DFT results

r²SCAN gives Ag5Au (#47) (remark: doubtful: the k-mesh, or the interpolation on it, may be too coarse) a lattice constant a of 2.897 Å, a lattice constant b of 4.136 Å and a lattice constant c of 8.665 Å. HSE06 gives cubic Laves phase NbCo2 (uniaxial strain ε = +2% along [111]) (remark: without LO-TO splitting) a highest zone-center phonon of 383 cm⁻¹. PET-OMAD-S (machine-learned potential) gives Cd3SnS4 (#123) a lowest optical phonon at the zone centre (negative if imaginary) of 41.94 cm⁻¹. mTASK predicts that Bi4As2Se3 (#164) (ε = -3% along [1-100], all other strain components zero) has a calculated smallest direct gap of 0.986 eV. HSE06+D3(BJ) gives ordered Zn0.5Cd0.5AlI4 (#1) a volume of 36.1 Å³ per atom. evGW0@r²SCAN gives CuAl2AsS2 (#119) a calculated band gap of 1.79 eV. HSE06 gives RuPt3 (#221) a density of states within about 0.4 eV of the Fermi level of 0.927 states/eV per atom. PBE0-1/3 gives MgPb3SnS5 (R3m) (-1.2% uniaxial strain along [0001]) a volume of 24.1 Å³ per atom. HLE17 gives Al3PAs2 (#156) an electron effective mass of 0.39 electron masses. PET-OMat-S (machine-learned potential) gives ordered Cd0.125Hg0.5Zn0.375Te (#160) an elastic constant C44 of 14.22 GPa, a Poisson's ratio (Hill average) of 0.309, a longitudinal speed of sound in a polycrystal of 2.958 km/s, a transverse speed of sound in a polycrystal of 1.555 km/s and an elastic Debye temperature of 159.7 K. r²SCAN predicts that LaO2 (#139) has a resistivity times mean free path, ρλ (in the basal plane) of 149.8 10⁻¹⁶ Ω m² and a resistivity times mean free path, ρλ (along c) of 4.106 10⁻¹⁶ Ω m². MACE-MPA-0 (machine-learned potential) gives ordered BeSn0.5Si0.5P2 (#82) a lowest optical phonon at the zone centre (negative if imaginary) of 131.1 cm⁻¹. r²SCAN gives AgZnAsO4 (#82) (ε_biax = -0.75% in the (001) plane) a lowest optical phonon at the zone centre (negative if imaginary) of 53.01 cm⁻¹, a mean electronic relative permittivity of 3.439 and a long-wavelength refractive index (mean over directions) of 1.854. GGA-PBEsol predicts that ordered Sn0.25Ge0.75S0.5Se0.5 (#160) (-1.5% biaxial strain in (0001), no Poisson relaxation) (remark: without LO-TO splitting) has a highest zone-center phonon of 256 cm⁻¹. HSEsol gives Ag2Sn3 (P-3m1) a density of states within about 0.2 eV of the Fermi level of 0.313 states/eV per atom. GGA-PBEsol predicts that Cs2PoI6 (I4/m) (+3% biaxial strain in the (001) plane) has a volume of 45.6 Å³ per atom. In experiments on unstrained Cs2PoI6 (Fm-3m), the volume is 45.52 Å³/atom (diffraction). GGA-PBEsol gives CaSn2Se3 (#71) (+2.25% [001]/[010] shear strain) an energy relative to the unstrained cell of 0.706 meV/atom and a shear stress of 0.381 GPa. WC gives palladium diselenide (PdSe2) (#14) (at p = 3 GPa) a volume of 19.6 Å³ per atom. As measured, PdSe2 (Pbca) at ambient pressure has a volume of 21.20 Å³/atom (diffraction). r²SCAN+rVV10 gives Sc6Li2CdGa3 (Immm) (remark: doubtful: it includes the strain energy of another functional's geometry) a formation energy of -0.44 eV per atom. GGA-PBEsol gives BaPt3 (R-3m) a lowest optical phonon at the zone centre (negative if imaginary) of 25.59 cm⁻¹. HSE06 predicts that tetragonal potassium metaniobate (remark: without LO-TO splitting) has a highest zone-center phonon of 663 cm⁻¹. Experimentally, KNbO3 (orthorhombic perovskite, Amm2) has a highest zone-centre phonon of 602 cm⁻¹ (ceramic, 300 K, Raman scattering). HSE06 predicts that SbLaO3 (#160) has an electron effective mass of 0.72 electron masses. r²SCAN predicts that CsO3I (R3m) has a volume of 20.5 Å³ per atom. In the lab, it shows a volume of 20.37 Å³/atom (296 K, diffraction). LDA gives LiSrP (#187) (ε_biax = -2.4% in the (11-20) plane) a lowest optical phonon at the zone centre (negative if imaginary) of 151.3 cm⁻¹. LDA gives AgCuMgSnTe4 (#82) (remark: doubtful: it includes the strain energy of another functional's geometry) a formation energy of -0.24 eV per atom. r²SCAN gives Ba2PtSe (R-3m) a lattice constant a of 4.606 Å, a lattice constant c of 22.68 Å, a density of 6.561 g/cm³ and a mean distance to the nearest neighbour of 3.247 Å. r²SCAN+SOC gives La3GeSe2 (#12) a density of states within about 0.4 eV of the Fermi level of 0.356 states/eV per atom. QSGW predicts that LiAl2BiO6 (#146) has a calculated band gap of 3.90 eV. r²SCAN predicts that LaSc3 (#65) has a bulk modulus of 42 GPa. LDA predicts that CrNiAuPd (#47) (remark: doubtful: it includes the strain energy of another functional's geometry) has an energy of mixing from CrAu2Pd and CrNi2Pd in the P4/mmm structure of 45.24 meV/atom. WC gives InSbO3 (#33) a calculated band gap of 2.21 eV. r²SCAN predicts that Sr2Ag2AsPO8 (#38) has a static dielectric constant of 10.3.